Calculated properties

According to AM05, Pd3Au3In2 (space group #47) (under uniaxial strain of -1.5% in the [001] direction, other dimensions fixed) (remark: doubtful: the k-mesh, or the interpolation on it, may be too coarse) has a mean density of states in a window of roughly ±0.2 eV centred on EF of 0.375 states/eV per atom. According to r2SCAN+D3(BJ), BiTaSe4 (space group #12) (cell parameters taken from BiTaS4) has a mean density of states in a window of roughly ±0.2 eV centred on EF of 0.167 states/eV per atom. According to LDA, Ni5CuGa4 (space group #123) (-2.4% equibiaxial strain in (001)) has a mean density of states in a window of roughly ±0.2 eV centred on EF of 0.468 states/eV per atom. According to r²SCAN, TiPdSi2 (space group #123) (+1% equibiaxial strain in (001)) has a mean density of states in a window of roughly ±0.2 eV centred on EF of 0.448 states/eV per atom, an average band velocity magnitude at EF of 4.598 10⁵ m/s, an energy difference ΔE with respect to the unstrained lattice of 1.969 meV/atom and an average in-plane stress (tensile positive) of 2.161 GPa. At the PBEsol level, Zr3Pd4In2 (space group #164) (pressurized to 6 GPa) shows a mean density of states in a window of roughly ±0.2 eV centred on EF of 0.521 states/eV per atom. At the r²SCAN level, SrCo3B (space group #74) shows a mean density of states in a window of roughly ±0.2 eV centred on EF of 0.635 states/eV per atom, a spin polarization near EF of -56.95 %, a modulus of rigidity (Hill average) of 28.74 GPa, a Young's modulus (Voigt–Reuss–Hill average) of 78.19 GPa, a maximum site-projected spin moment of 1.606 Bohr magnetons and a Poisson's ratio from the Hill-averaged bulk and shear moduli of 0.360. At the PBEsol level, Sc2FeIn4Sn2 (space group #139) shows a mean density of states in a window of roughly ±0.2 eV centred on EF of 0.440 states/eV per atom, a modulus of rigidity (Hill average) of 18.12 GPa, a Young's modulus (Voigt–Reuss–Hill average) of 50.40 GPa, a stiffness matrix element C11 of 126.5 GPa, a stiffness matrix element C12 of 39.02 GPa and a stiffness matrix element C13 of 56.93 GPa. At the HSE06 level, Nb3Pt2 (space group #194) shows a mean density of states in a window of roughly ±0.2 eV centred on EF of 0.655 states/eV per atom. At the HSE06 level, BaMgCu (space group #129) (+2% equibiaxial strain in (001)) shows a mean density of states in a window of roughly ±0.2 eV centred on EF of 0.647 states/eV per atom. At the r²SCAN level, Pd4Au5 (space group C2/m) shows a mean density of states in a window of roughly ±0.2 eV centred on EF of 0.432 states/eV per atom. At the rSCAN level, Mg4Ni3In (space group #123) (cell parameters taken from Mg4Pd3In) shows a mean density of states in a window of roughly ±0.2 eV centred on EF of 0.529 states/eV per atom. At the PBEsol level, AgSbSe2 (space group R-3m) shows a mean density of states in a window of roughly ±0.2 eV centred on EF of 0.147 states/eV per atom, a modulus of rigidity (Hill average) of 22.35 GPa, a Young's modulus (Voigt–Reuss–Hill average) of 60.68 GPa, a stiffness matrix element C11 of 110.4 GPa, a stiffness matrix element C12 of 55.79 GPa and a stiffness matrix element C13 of 58.89 GPa. At the PBEsol level, LaZr2Pb (space group #63) (cell parameters taken from LaZr2Sn) shows a mean density of states in a window of roughly ±0.2 eV centred on EF of 1.171 states/eV per atom, a modulus of rigidity (Hill average) of 20.87 GPa, a Young's modulus (Voigt–Reuss–Hill average) of 56.93 GPa, a Poisson's ratio from the Hill-averaged bulk and shear moduli of 0.364, a longitudinal sound velocity vl (polycrystalline) of 3.443 km/s and a polycrystalline shear wave velocity of 1.591 km/s. According to HSE06+D3(BJ), V3Se2Te4 (space group #156) has a mean density of states in a window of roughly ±0.2 eV centred on EF of 0.110 states/eV per atom, a spin polarization near EF of 20.54 % and a maximum site-projected spin moment of 1.476 Bohr magnetons. According to PBEsol, V7Cu (space group #139) has a mean density of states in a window of roughly ±0.2 eV centred on EF of 1.194 states/eV per atom. At the MS2 level, TaW2S6 (space group #8) (remark: doubtful: the average over energy may be far from the value at the Fermi level itself, and can even change the other way) shows a mean density of states in a window of roughly ±0.2 eV centred on EF of 0.301 states/eV per atom. According to WC, CuFeS2 (space group #115) (remark: doubtful) has a mean density of states in a window of roughly ±0.2 eV centred on EF of 0.887 states/eV per atom and an average band velocity magnitude at EF of 3.230 10⁵ m/s. At the HSE06 level, In5PSb4 (space group #65) (pressurized to 3 GPa) shows a mean density of states in a window of roughly ±0.2 eV centred on EF of 0.369 states/eV per atom. At the PBEsol level, CaCu3PdZn2 (space group #42) (remark: doubtful) shows a mean density of states in a window of roughly ±0.2 eV centred on EF of 0.357 states/eV per atom. At the BEEF-vdW level, YGa (space group #63) (+1% uniaxial strain parallel to [100]) shows a mean density of states in a window of roughly ±0.2 eV centred on EF of 0.840 states/eV per atom and an average band velocity magnitude at EF of 2.934 10⁵ m/s. According to HSE06, Pd3S (space group #63) (+3% uniaxial strain parallel to [100]) has a mean density of states in a window of roughly ±0.2 eV centred on EF of 0.206 states/eV per atom, an energy difference ΔE with respect to the unstrained lattice of 3.772 meV/atom and a uniaxial tensile stress (negative in compression) of 2.566 GPa. At the PBEsol+D3(BJ)-ATM level, Ce2N2Cl5 (space group #65) shows a mean density of states in a window of roughly ±0.2 eV centred on EF of 1.018 states/eV per atom. According to r²SCAN, Zr2TiCN2 (space group #156) has a mean density of states in a window of roughly ±0.2 eV centred on EF of 0.316 states/eV per atom. According to MS-B86bl, 2H-NbSe2 (+4.5% uniaxial strain parallel to [1-100]) has a mean density of states in a window of roughly ±0.2 eV centred on EF of 0.935 states/eV per atom. According to SCAN+rVV10, YMnPdP2 (space group #119) (cell parameters taken from YMnNiP2) has a mean density of states in a window of roughly ±0.2 eV centred on EF of 0.413 states/eV per atom. Measurements on Fe3Ga (Fm-3m) find an ordered moment of 2.5 μB (for Fe). At the SOGGA level, L12 Fe3Ga (120° magnetically ordered state) shows a mean density of states in a window of roughly ±0.2 eV centred on EF of 1.328 states/eV per atom, an average band velocity magnitude at EF of 1.278 10⁵ m/s, a maximum site-projected spin moment of 1.961 Bohr magnetons and a total energy with respect to the ferromagnetically initialised state of 254.6 meV per Fe atom. According to WC, Co2Si3 (space group #164) (cell parameters taken from Co2Al3) has a mean density of states in a window of roughly ±0.2 eV centred on EF of 0.390 states/eV per atom. According to PBEsol, SbB2NAs2 (space group Imm2) has a mean density of states in a window of roughly ±0.2 eV centred on EF of 0.253 states/eV per atom. According to MVS, Ni2AuIn2 (space group #156) (pressurized to 4 GPa) has a mean density of states in a window of roughly ±0.2 eV centred on EF of 0.499 states/eV per atom. According to PBEsol, Ti3Ru2Cu (space group #164) (cell parameters taken from Ti3Co2Cu) has a mean density of states in a window of roughly ±0.2 eV centred on EF of 0.576 states/eV per atom. At the PBEsol level, MnFe5Ga4 (space group #123) shows a mean density of states in a window of roughly ±0.2 eV centred on EF of 1.154 states/eV per atom, a spin polarization near EF of -20.36 % and a maximum site-projected spin moment of 2.008 Bohr magnetons. According to v2-sregTM, BaMgAgGa (space group R3m) (at 6 GPa) has a mean density of states in a window of roughly ±0.2 eV centred on EF of 0.615 states/eV per atom and an average band velocity magnitude at EF of 3.422 10⁵ m/s.